fluorite-type SiO2 (space group Fm-3m)
functional: GW (G0W0 from HSE06)
computed smallest direct gap: 4.000 eV
measured: SiO2 (P42/mnm): optical gap = 8.75 eV (single crystal, 290 K, optical absorption threshold)

SrNbNO2 (space group I4/mcm)
functional: hybrid DFT (HSE06)
computed smallest direct gap: 1.418 eV
energy relative to the Ima2 structure: 70.23 meV/atom
measured: band gap = 1.8 eV (perovskite, powder, UV-vis diffuse reflectance spectroscopy)

lutetium fluoride (LuF$_{3}$) (space group Pm$\bar{3}$m)
functional: DFT-PBEsol
computed smallest direct gap: 6.096 eV

C$_{10}$H$_{6}$S$_{2}$ (space group P$\bar{1}$), pressure: 0.5 GPa
functional: r2SCANh
computed smallest direct gap: 3.276 eV

F$_{5}$KMg$_{2}$ (space group Immm), keeping the KCd$_{2}$F$_{5}$ lattice
functional: hybrid DFT (HSE06)
computed smallest direct gap: 7.435 eV

magnesium orthotitanate (Mg$_{2}$TiO$_{4}$) (space group Imma)
functional: DFT (r2SCAN)
computed smallest direct gap: 3.813 eV

RbK2Ag3C6 (space group C2/m)
functional: hybrid DFT (HSE06)
computed smallest direct gap: 3.752 eV
hole mass (harmonic mean over directions): 1.047 m_e

LiS$_{3}$Ta (space group Pnma), ε$_{biax}$ = +1% in the (010) plane
functional: hybrid DFT (HSE06)
computed smallest direct gap: 1.565 eV

ordered Cd$_{2}$Mg$_{0.5}$Hg$_{0.5}$BeTe$_{4}$ (space group Imm2)
functional: revTPSS
computed smallest direct gap: 1.056 eV

SeTeZr (space group I2$_{1}$2$_{1}$2$_{1}$)
functional: B1WC
computed smallest direct gap: 2.268 eV
median energy of the optical transitions: 4.604 eV

Cl$_{4}$LiLu (space group I4$_{1}$/a), ε$_{biax}$ = +2.4% in the (100) plane
functional: hybrid DFT (HSE06)
computed smallest direct gap: 6.292 eV

ordered AlAs$_{0.8}$Sb$_{0.2}$ (space group I$\bar{4}$), +2.25% [001] uniaxial strain
functional: hybrid DFT (HSE06)
computed smallest direct gap: 2.279 eV
hole mass (harmonic mean over directions): 0.251 m_e
energy relative to the unstrained cell: 2.945 meV/atom
uniaxial stress, positive in tension: 1.802 GPa

ordered ZnGe$_{0.5}$Si$_{0.5}$N$_{2}$ (space group I$\bar{4}$)
functional: PBEsol+D3
computed smallest direct gap: 2.560 eV

As$_{2}$Pb$_{2}$Po$_{2}$S$_{3}$ (space group P$\bar{3}$m1)
functional: hybrid DFT (HSE06)
computed smallest direct gap: 0.411 eV

nitrogen (N) (space group C2/c), pressure: 6 GPa
functional: DD-r2SCANH
computed smallest direct gap: 12.72 eV
measured: N2 (Pa-3): optical gap = 8.5 eV (film, 6 K, VUV absorption)

BaCuScSe$_{3}$ (space group Cmcm), uniaxial strain ∥ [100]: +3%, transverse dimensions constant
functional: DFT-PBEsol
computed smallest direct gap: 0.889 eV